## gaseous IrI3⁺, quartet, cation of: iridium triiodide
PBE0-D3(BJ)//ωB97X-D3(BJ) results
remark: a ground state's spin is unsure
electronic energy of the doublet relative to the quartet: 0.22 eV

## O adatom on Mo(110) precovered with 6.8 O atoms per nm², in-plane cell area 1.75 nm²
r2SCAN+rVV10//rev-vdW-DF2 results
remark: the same calculation in rev-vdW-DF2 missed its lab check on clean surfaces; the clean surface's cell may differ in width
adsorption energy difference from the bare surface (positive if weaker): 0.38 eV

## gas-phase abstraction pathway from AlF3 + CH3 to AlF2 + CH3F
CCSD(T)//ωB97X-D3(BJ) results
ΔHr(T = 298 K): 194.0 kJ/mol

## glassy InGaZnO4, O atom (neighbours Ga at 2.00 Å (which has 6 O), In at 2.17 Å (4 O), In at 2.21 Å (5 O), Ga at 2.23 Å (4 O); 2.57 Å from the defect) at an O vacancy holding one H (charge +1; as H on metal; the missing O was bonded to 2 In and 1 Ga; nearest metals Ga at 1.9 Å, In at 2.1 Å, In at 2.7 Å, In at 3.5 Å and In at 3.6 Å)
r²SCAN results
remark: such values missed their lab check; a learned potential made the glass
oxygen-17 quadrupolar coupling C_Q: 3.59 MHz
asymmetry ηQ of the quadrupole coupling tensor: 0.38

## ZrO2:Mg (Pca2₁, 3.12% cation-site substitution, 1.56% of O sites vacant for charge balance), (111) film with εxx = εyy = -2% in the film plane, one Zr31MgO63 SQS supercell, homogeneous reversal, former spacer layers carrying the polarization afterwards and former polar layers acting as spacers
GGA-PBEsol results
remark: the same calculation in r2SCAN+rVV10 missed its lab check; real films switch at far lower fields
theoretical intrinsic coercivity from the steepest slope of the polarization-reversal path, forward: 7.2 MV/cm
Ec,int from the path's maximum slope, backward direction: 4.9 MV/cm

## amorphous In-Ga-O with In:Ga = 1:1, O atom (bonded to 3 In and 1 Ga; 3.30 Å from the defect) at interstitial H (charge +1; as a hydroxyl; nearest metals Ga at 2.3 Å, Ga at 2.3 Å, Ga at 2.5 Å, Ga at 2.9 Å and In at 3.2 Å)
HSE06 on r2SCAN geometries results
remark: such values missed their lab check; a learned potential made the glass
oxygen-17 quadrupolar coupling C_Q: -3.80 MHz

## hexagonal GaN, interstitial silicon (Si_i), direction-averaged, defect charge +4, carrier-phonon scattering not included
PBEsol (partly with r2SCAN force constants) + T-matrix and Boltzmann transport results
remark: the same calculation in r2SCAN missed its lab check on dopants that give free carriers; the defect's scattering is probably a little low
number density of defects degrading the 300 K lattice thermal conductivity by 10%: 2.4e+18 cm^-3
number density of defects degrading the 300 K lattice thermal conductivity by 50%: 3.7e+19 cm^-3

## Mn at the Σ5 (310)[001] symmetric tilt grain boundary in fcc Cu, substituting for Cu, 2.47 solute atoms per nm²
GGA-PBEsol results
magnetic moment of the Mn solute: 3.85 Bohr magnetons

## gaseous SiH2(OMe)2, name: dimethoxysilane
ωB97M-V without VV10//ωB97X-D3(BJ) results
dipole moment μ: 1.11 D

## (2×1) Ge(100) with one chlorine atom chemisorbed on each atom of the surface dimers, etch step (*Ge)2(*GeCl)GeCl + H2O(g) → (*Ge)2(*GeCl)Ge(OH) + HCl(g) (H2O replacing Cl), simulation cell of 1.28 nm²
r2SCAN+rVV10 results
remark: not checked against measurements
initial-state adsorption energy Ead (negative for binding): -0.59 eV
energy of the separated products relative to the separated reactants: 0.55 eV
E(adsorbed products) − E(separated reactants): 0.25 eV
energy required to desorb the volatile reaction product: 0.30 eV

## trifluoroacetylacetone (enol) adsorbed on α-cristobalite SiO2(101) with 2.4 OSiMe3 and 2.4 OH per nm², molecular adsorbate, areal density 0.61 nm⁻²
RPBE-D3//r2SCAN+rVV10 results
remark: not checked against measurements; distant slab atoms move, so it may depend on the cell's size; one of several forms of this termination; at best metastable, as a reacted form is lower in r2SCAN+rVV10
E_ads (negative for stable adsorption): -0.59 eV

## NF3 adsorbed on amorphous Al2O3 (F: 7.2 nm⁻²), molecular adsorbate, areal density 0.90 nm⁻²
r2SCAN+rVV10 results
remark: partly dissociated, with a bond stretched by over 18%; one small patch, and a learned potential made the glass; the surface is metastable, as it has a lower form; at best metastable, as a reacted form is lower in r2SCAN+rVV10
surface deformation energy: 0.34 eV
deformation energy of the adsorbate: 0.59 eV
interaction energy of adsorbate and substrate frozen in their adsorbed geometries: -1.50 eV
nonlocal vdW term of the adsorption energy: -0.17 eV
ΔZPE of adsorption: 0.03 eV
highest harmonic ν̃ of the adsorbate: 1120 1/cm

## IrSi (Pnma, No. 62), (2 0 1) slab, outer planes as cut: Ir/IrSi/IrSi/Ir at depths of 0.0/0.2/1.2/1.5 Å, axes: 5.6 × 3.3 × 6.3 Å
RPBE//rev-vdW-DF2 results
remark: not checked against measurements
WF: 4.47 eV
observed: IrSi (Pnma): work function = 5.08 eV (photoemission in UHV)

## amorphous indium gallium zinc oxide with an atomic ratio of In:Ga:Zn = 1:3:2, O atom (neighbours Ga at 1.87 Å (which has 4 O), Zn at 2.01 Å (5 O), In at 2.14 Å (4 O); 5.27 Å from the defect) at an O vacancy holding one H (charge 0; as H on metal; the missing O was bonded to 2 Ga and 1 Zn; nearest metals Ga at 1.9 Å, Zn at 1.9 Å, Ga at 2.5 Å, Ga at 3.2 Å and In at 3.4 Å)
HSE06 on r2SCAN geometries results
remark: a learned potential made the glass; this form is never the stable one in HSE06
site-projected s spin magnetisation (PAW sphere): 0.013 electrons
p-projected spin density integrated over the atomic PAW sphere: 0.092 electrons

## cubic Y2O3 (Ia-3, No. 206), lead substitutional on yttrium (Pb_Y), site 8a, first coordination shell 6 × O, average site–O distance 2.28 Å
DD-RSH-CAM results
shortest Pb–O bond length, q = -3: 2.47 Å
Pb dopant offset from the lattice site at q = -3: 0.64 Å

## Si(110), with one H on each top Si atom, etch step (*Si)(*SiH)2SiH + CF3(g) → (*Si)(*SiH)2Si• + CHF3(g) (CF3• taking H), 1.25 nm² cell
transition-state theory on r2SCAN+rVV10 results
remark: this method missed its lab check on barriers; semilocal DFT tends to lower or remove radicals' barriers
log10 of the elementary-step rate per free surface site in s⁻¹ from the gas at p = 1 Torr and T = 25 °C: 4.1
log10 of the elementary-step rate per free surface site in s⁻¹ from the gas at p = 1 Torr and T = 250 °C: 3.4
log10 of the elementary-step rate per free surface site in s⁻¹ from the gas at p = 1 Torr and T = 600 °C: 3.2

## amorphous Si3N4 film surface with NH2 and NH site densities of 4.3 and 4.3 nm⁻², respectively, reaction N-H* + Ge2H6 → N-GeH3* + GeH4, surface cell area 1.16 nm², p = 10 Pa
transition-state theory on rev-vdW-DF2//r2SCAN+rVV10 results
remark: this method missed its lab check on sticking probabilities; its edge-sharing tetrahedra may be unusually reactive; one patch of a glass that a learned potential made; the slab has a lower form
base-10 logarithm of the per-site net rate in s⁻¹ at 150 °C, assuming no competing reactions: -11.6
base-10 logarithm of the per-site net rate in s⁻¹ at 250 °C, assuming no competing reactions: -9.3
base-10 logarithm of the per-site net rate in s⁻¹ at 350 °C, assuming no competing reactions: -7.7
base-10 logarithm of the per-site net rate in s⁻¹ at 450 °C, assuming no competing reactions: -6.6

## cyclo[CH(SiI3)CHCHCHCH] on Ru/Si-terminated RuSi(110) in the CsCl structure type
r2SCAN+rVV10//rev-vdW-DF2 results
remark: the same calculation in rev-vdW-DF2 missed its lab check
adsorption energy (negative values indicate binding): -1.71 eV
formation energy (gas-phase reference states: HI, SiH4, CH4, H2): 2.78 eV

## CaIn2 (P63/mmc, No. 194), geometry optimized at the r²SCAN level
PBEsol + Boltzmann transport with a constant relaxation time results
remark: the same calculation in r2SCAN missed its lab check on Hall coefficients for a constant mean free path; the mean Hall coefficient's sign depends on the scattering that is assumed; so anisotropic that a polycrystal's value can lie far from the mean
normal Hall coefficient at 295 K (low field along a, negative for n-type conduction): 24.1 ×10⁻¹⁰ m³/C
RH (ordinary, B → 0, B ∥ c, T = 295 K, negative if electron-like): 4.48 ×10⁻¹⁰ m³/C
ordinary RH at 295 K (low-field limit, directional average, negative if electron-like): 17.6 ×10⁻¹⁰ m³/C

## aqueous cleavage of the Si-N bond of Si(OPO(OH)2)(OH)2-NHSiH3 (a cluster model of nitride in phosphoric acid) by F⁻, with 3 extra explicit water molecules and 1 M etchant, via an associative route
r2SCAN-D4/SMD//B3LYP-D4 results
remark: this method missed its lab check
Gibbs energy change ΔG for forming the prereaction complex from the separated reactants at 25 °C: -44.4 kJ/mol
Gibbs free energy difference ΔG at 25 °C of transition state 1 (Si-F formation accompanied by H transfer) with respect to the sum of the isolated reactants: -14.1 kJ/mol
free-energy difference at 25 °C (first intermediate, an adduct, minus separated reactants): -46.2 kJ/mol
Gibbs energy ΔG at 25 °C of transition state 2 (2 hydrogen transfers) referenced to infinitely separated reactants: -17.8 kJ/mol
ΔG(IM2) relative to isolated reactants (adduct, T = 25 °C): -52.7 kJ/mol
TS3 free energy vs. free reactants (Si-N bond rupture, 25 °C): -44.1 kJ/mol

## amorphous In-Ga-Zn oxide (In:Ga:Zn = 4:1:1), O atom (bonded to 3 In and 1 Ga; 3.12 Å from the defect) at an O vacancy holding one H (charge -1; as H on metal; the missing O was bonded to 3 In and 1 Zn; nearest metals Ga at 1.7 Å, In at 1.7 Å, In at 2.5 Å, In at 2.9 Å and Zn at 3.2 Å)
LAK on r2SCAN geometries results
remark: such values missed their lab check; a learned potential made the glass; metals trap two of the electrons, and in HSE06 such forms are almost never as stable as charge +1; the sign means little, as η is near 1
oxygen-17 quadrupolar coupling C_Q: -2.42 MHz

## columnar-ordered Sc-substituted wurtzite AlN (Sc on 33.3% of cation sites, filled columns parallel to the c axis), variable-cell relaxation to zero stress, Al32Sc16N48 supercell
HSE results
clamped static relative permittivity perpendicular to the c axis: 9.28
εzz (static, z ∥ c) at constant strain: 12.42

## near-interface O dangling bond bonded to two Al for a-Al2O3 on 1L-MoS2, distance from interface 2 into the amorphous Al2O3: 0.9 Å
HSE06+D3(BJ) results
remark: one site in one model; shallow levels aren't counted; a metastable neutral radical may be missing
charge state stable throughout the bandgap of single-layer MoS2: -1 e

## rutile TiO2 supercell (8 formula units) with 2 Sc and 2 Ta substituting for Ti atoms, lowest arrangement found, stress-free, space group Imma
DD-PBE0 on r2SCAN+rVV10 geometries results
remark: not checked against measurements
calculated bandgap: 3.64 eV